Calculated properties

[PBE+D3(BJ)] trigonal Ga2SeS [P-3m1, trigonal], atomically thin sheet, 1 layer: average nearest-neighbor distance = 2.411 Å, thickness d from the bottommost to the topmost atom = 4.726 Å, lattice parameter a = 3.680 Å
[PBEsol] orthorhombic W2CoNi [Pmmm, orthorhombic], (110) face, 6.4 Å film: average nearest-neighbor distance = 2.551 Å, film thickness (nucleus to nucleus) = 4.235 Å, closest atom–atom distance = 2.535 Å
[PBEsol] lithium magnesium nitride, film, in (101) orientation,, about 12 Å thick, with Cu for the outermost Li: average nearest-neighbor distance = 1.991 Å, thickness d from the bottommost to the topmost atom = 10.43 Å, substituent–host nearest-neighbor distance in the film = 1.838 Å
[rev-vdW-DF2] rhombohedral graphite (C) [R-3m], sheet, 3 layers: average nearest-neighbor distance = 1.423 Å, thickness d from the bottommost to the topmost atom = 6.662 Å, mean interlayer d-spacing = 3.331 Å
[PBEsol] orthorhombic Y3Ru [Pnma, orthorhombic], (010) face, 13.6 Å film: average nearest-neighbor distance = 2.754 Å, film thickness (nucleus to nucleus) = 12.28 Å, closest atom–atom distance = 2.690 Å
[r2SCAN+D3(BJ)] monoclinic ZrSeS2 [Pm, monoclinic], atomically thin sheet, 2 layers: average nearest-neighbor distance = 2.390 Å, thickness d from the bottommost to the topmost atom = 15.39 Å, mean interlayer d-spacing = 9.206 Å
[PBE] GaAlN2 [P3m1], (11-20) surface, 9.5 Å film: average nearest-neighbor distance = 1.876 Å, film thickness (nucleus to nucleus) = 8.054 Å, closest atom–atom distance = 1.803 Å
[PBEsol] monoclinic dipotassium hexafluorozirconate [C2/c, monoclinic] (remark: doubtful): average nearest-neighbor distance = 2.208 Å, unit-cell edge length c = 6.913 Å; vs experimental value: a = 6.566, b = 11.444, c = 6.942 Å (295 K, synchrotron powder X-ray diffraction, on the paper's own axes)
[PBEsol] face-centered cubic elemental rhodium, (111) face, 4.4 Å film: average nearest-neighbor distance = 2.611 Å, film thickness (nucleus to nucleus) = 2.105 Å, closest atom–atom distance = 2.611 Å
[PBEsol] CoNiGeSi [Pmc21], (010) surface, 17.3 Å film: average nearest-neighbor distance = 2.265 Å, film thickness (nucleus to nucleus) = 16.16 Å, closest atom–atom distance = 2.191 Å
[PBE] tetragonal LiAuO [I4/mmm, tetragonal], (100) face, 13.8 Å film: average nearest-neighbor distance = 1.989 Å, film thickness (nucleus to nucleus) = 12.82 Å, closest atom–atom distance = 1.844 Å
[PBEsol] Nb2CN [Pmmn], (001) surface, 18.8 Å film: average nearest-neighbor distance = 2.163 Å, film thickness (nucleus to nucleus) = 17.15 Å, closest atom–atom distance = 2.063 Å
[PBE] VMnB8 [P2/m], (110) surface, 7.4 Å film (remark: doubtful): average nearest-neighbor distance = 1.768 Å, film thickness (nucleus to nucleus) = 5.752 Å, closest atom–atom distance = 1.620 Å
[r2SCAN] Ni3In2Bi2 [C2/m], (001) surface, 15.4 Å film: average nearest-neighbor distance = 2.597 Å, film thickness (nucleus to nucleus) = 13.23 Å, closest atom–atom distance = 2.568 Å
[rev-vdW-DF2] orthorhombic tin(II) oxide [Pmn2_1, orthorhombic], atomically thin sheet, 1 layer: average nearest-neighbor distance = 2.144 Å, thickness d from the bottommost to the topmost atom = 2.686 Å, lattice parameter a = 3.385 Å, length of lattice vector b = 3.846 Å
[PBEsol] h-BN-type magnesium monoxide, (10-10) face, 18.1 Å film: average nearest-neighbor distance = 2.003 Å, film thickness (nucleus to nucleus) = 16.09 Å, closest atom–atom distance = 1.966 Å